* ThAsTe (P4/nmm): TPSS (remark: doubtful: it includes the strain energy of another functional's geometry) E$_{form}$ -1.24 eV per atom
* PbSiGe$_2$ (P$\bar{4}$m2): DFT (LDA) E$_{form}$ 0.21 eV per atom
* Ti$_2$CoCu (P4/mmm): DFT (PBEsol) E$_{form}$ -0.22 eV per atom
* gallium nitride (GaN): DFT (PBEsol) E$_{form}$ -0.61 eV per atom; vs measured: formation enthalpy = -100 kJ/mol